Computed values

1. orthorhombic I (Cmce), on the r2SCAN+rVV10 structure: QSGW calculated band gap 2.44 eV; vs experiment: band gap 1.3 eV
2. hexagonal dinickel phosphide: DFT-PBE atomic volume 11.2 Å³ per atom; vs experiment: volume 11.17 Å³/atom (diffraction)
3. cubic BZO: rev-vdW-DF2 (remark: the highest polar mode's) TO phonon wavenumber at the Brillouin zone centre 500 cm-1
4. alpha-zirconium monosilicide (Pnma): r2SCAN+rVV10 atomic volume 17.6 Å³ per atom; vs experiment: volume 17.41 Å³/atom (diffraction)
5. beryllium (P6₃/mmc): PET-OMat, harmonic, on a structure that the potential relaxed and DFT didn't (remark: the same as without the splitting, since it has no polar mode) top Γ-point phonon frequency ν_max with the long-range dipole-dipole (LO-TO) correction 726 cm-1
6. α-germanium monosulfide, on the r2SCAN+rVV10 structure: DFT-HSE06 (remark: on the structure from r²SCAN+rVV10, of the electrons alone, at long wavelengths) refraction index 3.19, linear birefringence 0.137; vs experiment: refractive index 3.267 (at 589 nm)
7. monoclinic cupric fluoride: optB86b-vdW enthalpy of formation -1.60 eV/atom; vs experiment: formation enthalpy -1.86 eV/atom (298 K)
8. rock-salt strontium selenide: DFT-HSE06 static relative permittivity 10.7; vs experiment: static permittivity 8.5